Calculated properties

At the GW (G0W0 from PBE) level, TiGeSi₂N₄O₂ (space group P1, triclinic) shows a calculated band gap of 4.80 eV.
According to HSE06 hybrid DFT, SnPb₄MgS₆(110) (space group P2/m, monoclinic) (3.6 Å film) has a calculated band gap of 0.79 eV.
At the GW (G0W0 from PBE) level, Zn₂SeS (space group P4̄m2, tetragonal) shows a calculated band gap of 2.77 eV.
According to DFT-LDA, CdZn₂S₃ (space group Cmc2₁, orthorhombic) has a calculated band gap of 1.60 eV.
At the DFT (PBEsol) level, LiMgP (space group P6̄2m, hexagonal) shows a calculated band gap of 0.22 eV. When LiMgP (cubic MgAgAs type (C1b, half-Heusler), F-43m) is measured, the band gap is 2.3 eV (powder, 300 K, UV-Vis diffuse reflectance).
At the LAK level, Sn₃SiC₄ (space group P4̄3m, cubic) shows a calculated band gap of 2.20 eV.
At the DFT-LDA level, a freestanding sheet of 2H-molybdenum ditelluride (4 layers) shows a calculated band gap of 0.71 eV. Experimentally, MoTe2 (P63/mmc) has an optical gap of 1.1 eV (nanostructure, 1 layer, absorption spectrum).
At the PBE+D3 level, the (11-20) surface of pilsenite (Bi4Te3) (space group R-3m) (11.1 Å film) shows a calculated band gap of 0.00 eV.
According to DFT-LDA, the (001) surface of HfOS (space group P213) (5.6 Å film) has a calculated band gap of 2.50 eV.
At the revPBE level, Ta₂As₃P(010) (space group Cm, monoclinic) (5.0 Å film) shows a calculated band gap of 0.00 eV.
At the HSE06@PBE level, GeSi₅(112̄0) (space group P3m1, trigonal) (7.8 Å film, hydrogen-capped) shows a calculated band gap of 1.85 eV.
According to GW (G0W0 from PBE), AlBP₂ (space group P4̄m2, tetragonal) has a calculated band gap of 1.45 eV.
At the r2SCAN meta-GGA level, PtAlMo₆ (space group Pm3̄, cubic) shows a calculated band gap of 0.00 eV.
According to DFT (PBE), Ag₃SbSe₃ (space group R3c, rhombohedral) has a calculated band gap of 0.62 eV.
According to DFT (PBE), BiNaO₂(001) (space group C2/c, monoclinic) (4.8 Å film) has a calculated band gap of 2.38 eV.
At the DFT (PBEsol) level, Ge₄Bi₃SbTe₁₀ (space group Pm, monoclinic) (remark: doubtful: the gap is so narrow that the bands may be crossed or inverted) shows a calculated band gap of 0.12 eV.
At the HSE06@PBE level, a freestanding sheet of silicon disulfide (space group P4₂/nmc, tetragonal) (4 layers) shows a calculated band gap of 2.64 eV.
According to DFT-LDA, the (10-10) surface of hexagonal FeGe (space group P6/mmm) (15.6 Å film) has a calculated band gap of 0.00 eV. When bulk FeGe (hexagonal kagome (CoSn type), P6/mmm) is measured, the band gap is 0 eV (metallic, no gap).
According to PBE0, AgCuBr₂ (space group P4̄m2, tetragonal) has a calculated band gap of 2.70 eV.
At the vdW-DF-cx level, Co₂W (space group Fd3̄m, cubic) shows a calculated band gap of 0.00 eV.
At the r2SCAN+rVV10 level, HfBaN₂ (space group R3m, rhombohedral) shows a calculated band gap of 2.10 eV. In the lab, HfBaN2 (P4/nmm) shows a band gap of 2.17 eV (polycrystal, optical absorption edge).
At the DFT (PBEsol) level, the (100) surface of LaBiAl2O6 (space group I-42m) (10.7 Å film) shows a calculated band gap of 2.52 eV.
At the DFT-LDA level, AlMgB₄(100) (space group Immm, orthorhombic) (4.6 Å film) shows a calculated band gap of 0.00 eV. As measured, bulk AlMgB4 (phase not stated) has a band gap of 0 eV (a metal, no gap).
According to PBE0@PBE, α-quartz GeO2 (space group P3121) has a calculated band gap of 6.07 eV. Experimentally, it has a band gap of 6.6 eV (hexagonal, quartz type).